CuHgScTe3 (space group Cm) was studied in PBEsol, where its volume equals 31 Å³/atom. Within r2SCAN+D3(BJ), C4H6AuF6N2P (space group Pa-3) is found to have a volume of 11 Å³/atom. When C4H6AuF6N2P (Pa-3) is measured, the volume is 11.80 Å³/atom (90 K, diffraction). Ca2Sc2O5 (space group P4/mmm) was studied in mBEEF, where its volume equals 14 Å³/atom. Within PBEsol, Co2AlSi (space group Fm-3m) (no spin) is found to have a volume of 11 Å³/atom.